Computed values

tetragonal Al$_{4}$Ca$_{3}$Pd$_{4}$ [I-42m], Ni$_{\mathrm{Pd}}$ center, 1 of 12 replaced
functional: MACE-MPA-0 (machine-learned potential)
ΔE$_{sub}$: 0.98 eV

β-Ge$_{2}$Mo [I4/mmm], Na$_{\mathrm{Ge}}$ center, 1 of 18 replaced
functional: r2SCAN+SOC
density of states N(E) averaged over approximately E$_{F}$ ± 0.4 eV: 0.366 states/eV per atom

orthorhombic Cd$_{4}$HgS$_{4}$Se [Imm2], (010) facet, slab thickness = 4.2 Å
functional: DFT-PBEsol
CBM depth below vacuum: 3.96 eV

Cu2BiO4 [C2/c]
functional: vdW-DF-cx
density of states N(E) averaged over approximately E$_{F}$ ± 0.4 eV: 0.473 states/eV per atom
maximum local spin moment: 0.002 μB

orthorhombic LaNiSiSn [Cmcm], (001) facet, slab thickness = 8.6 Å
functional: DFT-PBEsol
density of states N(E) averaged over approximately E$_{F}$ ± 0.2 eV: 0.625 states/eV per atom

Co$_{2}$MgNb, (110) film, approx. thickness 9 Å, Rh instead of the outermost Co
functional: DFT-PBEsol
density of states N(E) averaged over approximately E$_{F}$ ± 0.2 eV: 0.743 states/eV per atom

monoclinic Si$_{3}$W$_{5}$ [C2/c], Zr$_{\mathrm{W}}$ center (15-fold site), 1 of 20 replaced
functional: r2SCAN+SOC
remark: doubtful: it includes the strain energy of another functional's geometry
ΔE$_{sub}$: -1.25 eV

ZrO2 [Pca21]
functional: r2SCAN+D3(BJ)-ATM
mean atomic volume: 11.3 Å3/atom
observed: volume = 11.28 Å³/atom (diffraction)

monoclinic CdCu$_{2}$GeS$_{3}$Se [Cm], (010) facet, slab thickness = 11.7 Å
functional: DFT-PBEsol
ionization potential: 5.51 eV

FeB-type TiSi [Pnma]
functional: DFT (LDA)
density of states N(E) averaged over approximately E$_{F}$ ± 0.2 eV: 0.317 states/eV per atom

orthorhombic NiPt$_{6}$Zn$_{2}$ [Fmmm], V$_{\mathrm{Pt}}$[0] center (next to 2 Ni, 8 Pt and 2 Zn), supercell of 27 atoms
functional: DFT-PBEsol
remark: doubtful
net μ$_{spin}$ per cell: 1.506 μB

tetragonal Ag$_{5}$Cu [P4/mmm]
functional: DFT-HSE06
calculated VBM–CBM gap: 0.00 eV